Simulation summary

formula; space group; functional; result; observed
potassium iron chloride KFeCl3; Pnma; GGA-PBE; volume 24.7 Å³ per atom; volume = 23.71 Å³/atom (diffraction)
potassium gold silicide K3AuSi4; Pmmn; GGA-PBE; net magnetic moment 0.00 μB per atom; -